Simulation summary

compound & symmetry & case & expt. & theory & remark & result \\
\hline
Ce2GeCl2 & P-3m1 & P = 4 GPa & - & rev-vdW-DF2 & - & lattice parameter a 4.205 Å; cell length c 8.187 Å; density 5.614 g/cm3; average nearest-neighbor distance 2.840 Å; minimum distance from Ge to its nearest neighbors 2.930 Å; largest Ge–ligand distance in the first coordination shell 2.930 Å \\
BiLuC3N6 & R3 & (0001) in-plane biaxial strain of -1% & - & HSE06 & - & strain perpendicular to the (0001) plane 0.604 % \\
Al6C3N2 & R-3m & at 3 GPa & - & HSE06 & - & computed minimum direct band gap 1.164 eV \\
MnMgTeO6 & P312 & P = 4 GPa & - & DD-r²SCANH & not the ground state & highest spin moment of any atom 2.892 Bohr magnetons \\
Co3CrV4 & P4/mmm & - & - & rMS-RPBEl & doubtful: it includes the strain energy of another functional's geometry & heat of formation -0.17 eV per atom \\
Rb2TeAt6 & I4/m & - & - & HSE06 & - & computed bandgap 1.68 eV \\
Ni2ZrHfSi4 & P4mm & P = 4 GPa & - & r²SCAN+SOC & - & density of states within about 0.2 eV of the Fermi energy 0.565 states/eV per atom \\
CuUKS3 & Cmcm & - & - & BEEF-vdW & - & density of states within about 0.4 eV of the Fermi energy 0.644 states/eV per atom; spin polarization around the Fermi energy 99.57 %; highest spin moment of any atom 2.054 Bohr magnetons \\
AgPd5 & C2/m & - & - & r2SCAN & - & density of states within about 0.2 eV of the Fermi energy 1.605 states/eV per atom \\
PbHg2SiAs4 & I-42m & - & - & HSE06 & - & computed bandgap 0.00 eV \\
CB4Cl6O & R3m & P = 1 GPa & CB4Cl6O (R3m) at ambient pressure: a = 11.15, c = 7.586 Å (292 K, diffraction) & r²SCAN+D3(BJ) & - & lattice parameter a 10.61 Å; cell length c 7.273 Å; density 1.995 g/cm3; average nearest-neighbor distance 1.612 Å \\
Cr3Nb2N5 & P-6m2 & - & - & PET-OMat-S (machine-learned potential) & - & bulk elastic modulus 276 GPa \\